DFT results

[HSE06@PBE] monoclinic HfZrO4 (HZO) in #4: calculated direct band gap = 5.703 eV
[MACE-MPA-0+D3(BJ) (machine-learned potential)] anatase hafnium dioxide in #141, +1% biaxial strain parallel to (001), zero out-of-plane strain: strain-induced change in total energy = 3.480 meV/atom, average in-plane stress (tensile positive) = 3.880 GPa
[PBEsol] tetragonal TiO2 (titania) in #137 (remark: doubtful: the cell is unstable against strain in DFT): stiffness matrix element C11 = 299.4 GPa, stiffness matrix element C12 = 331.1 GPa, stiffness matrix element C13 = 67.61 GPa, stiffness matrix element C33 = 193.9 GPa, stiffness matrix element C44 = -152.1 GPa
[LDA] LiAgCl2 in R-3m: CBM effective mass = 0.36 m_0
[PBEsol] tetragonal lithium bismuth hydride Li4BiH4 in #87: density of states within about 0.2 eV of the Fermi energy = 0.200 states/eV per atom
[PBE] orthorhombic zirconium titanium oxide ZrTi3O8 in #21: calculated VBM–CBM gap = 2.24 eV
[PBE] orthorhombic BC2N in #25, (100)-plane biaxial strain: -1.5%: static dielectric constant ε0 = 6.8
[PBE] trigonal hafnium chromium nitride Hf2CrN3 in #164, (0001)-plane biaxial strain: +4.5%: cell volume per atom = 11.2 A^3/atom
[WC] trigonal Co-Pd-Cu compound CoPdCu in #164, +1.5% biaxial strain parallel to (0001), zero out-of-plane strain: density of states within about 0.2 eV of the Fermi energy = 0.968 states/eV per atom, spin polarization near the Fermi level = -65.15 %, highest spin moment of any atom = 1.776 Bohr magnetons
[LAK] rhombohedral hafnium aluminum carbide Hf5Al2C3 in #166: cell volume per atom = 16.0 A^3/atom
[PBEsol] cubic PbGeSi4N8 in #216: CBM effective mass = 0.20 m_0
[LDA] orthorhombic AlTaO4 (aluminium tantalate) in #60, (001)-plane biaxial strain: +1%: harmonic mean of the directional hole effective masses = 1.429 m_0
[PBE] YSc3O6 in R3, +2.4% uniaxial strain along [0001], other dimensions held: CBM effective mass = 1.58 m_0
[rigid-ion Morse (force field)] tetragonal Sn2SiGeO8 in #82: stiffness matrix element C11 = 297.7 GPa, stiffness matrix element C12 = 320.2 GPa, stiffness matrix element C13 = 83.35 GPa, stiffness matrix element C33 = 161.4 GPa, stiffness matrix element C44 = 30.89 GPa
[PBEsol0] SiGe in P3m1: calculated VBM–CBM gap = 1.53 eV [lab value: Si0.5Ge0.5 (alloy, amorphous): optical gap 1.45 eV (film, hydrogenated a-Si,Ge:H, about 50 at.% Ge, glow discharge, Tauc plot)]
[LDA] orthorhombic calcium lead niobium oxide CaPbNb2O6 in #38 (remark: doubtful: it includes the strain energy of another functional's geometry): total energy with respect to the P4mm structure = -22.74 meV/atom
[rev-vdW-DF2] trigonal AgBiS2 (silver bismuth disulfide) in #156: cell volume per atom = 27.8 A^3/atom [lab value: AgBiS2 (P-3m1): volume 22.79 Å³/atom (diffraction)]
[revPBE] zinc-blende GaSb in F-43m, +0.8% biaxial strain in the (110) plane (remark: doubtful): average in-plane stress (tensile positive) = 0.712 GPa
[GLLB-SC] hexagonal lithium iodate, (0001)-plane biaxial strain: -1%: calculated direct band gap = 5.883 eV
[PBE] indium gallium selenide In3Ga5Se8, atomically thin sheet, isotropic in-plane strain of +1%: CBM effective mass = 0.16 m_0
[PET-OMat-S (machine-learned potential)] MgTiAgTl in F-43m: formation enthalpy = 0.06 eV/atom
[PBEsol] Zr4Nb2C3N3 in P-3m1, +2.4% uniaxial strain along [11-20]: density of states within about 0.4 eV of the Fermi energy = 0.300 states/eV per atom, strain-induced change in total energy = 8.565 meV/atom, axial stress under uniaxial loading (tensile positive) = 9.485 GPa
[PBE+D3(BJ)] SnCuO2 in P4mm (remark: doubtful): unit-cell edge length c = 4.060 angstrom, mean bond length between the Cu site and its 4 nearest neighbours = 1.962 angstrom
[LDA] trigonal Ti-V-Cu compound Ti2VCu3 in #156, at 6 gigapascals: cell volume per atom = 12.3 A^3/atom